Simulation summary

trigonal ZrTi2N3 (space group P-3m1, no. 164) by PW91 -> average DOS within approximately ±0.2 eV of the Fermi level 0.361 states/eV per atom
RuCo3Si8 (space group C2/m), at 4.5 GPa by revTPSS -> average DOS within approximately ±0.4 eV of the Fermi level 0.380 states/eV per atom
cobalt blue (CoAl2O4), fixed CoNi2O4 cell by HSE06 -> net magnetization 0.4 μ_B/atom
InSe, sheet by PBE -> electron effective mass m* 0.36 m_e
cubic Mg3AsH3 (space group Pm-3m, no. 221) by GLLB-SC -> electron effective mass m* 0.32 m_e
α-WO3 (space group P4/nmm, no. 129), -2% (001) biaxial strain by r2SCAN -> strain-induced change in total energy 16.39 meV atom⁻¹, ⟨σ_∥⟩ (tension positive) -8.895 GPa
AlB7N8 (space group Imm2), at 4 GPa by PET-OMat-S+D3(BJ) (machine-learned potential) -> volume per atom 9 Å³/atom
BiCl3, freestanding sheet, fixed YCl3 cell by HSE06 -> ionization energy 8.5 eV
4H-SiC (space group P6_3mc, no. 186) by LAK -> volume per atom 10 Å³/atom; vs observed: SiC (51-layer polytype, R3m): volume = 10.34 Å³/atom (diffraction)
trigonal GaB2N2P (space group P3m1, no. 156), at 16 GPa by GLLB-SC -> hole effective mass m_h* harmonically averaged over directions 0.372 m_e
tetragonal La3Zr3In2C2 (space group P-4m2, no. 115) by r2SCAN -> volume per atom 23 Å³/atom
Co (space group Im-3m) by SevenNet-0 (machine-learned potential) (remark: doubtful: the cell is unstable against strain in DFT) -> B_0 84 GPa; vs observed: Co (P63/mmc): bulk modulus = 199 GPa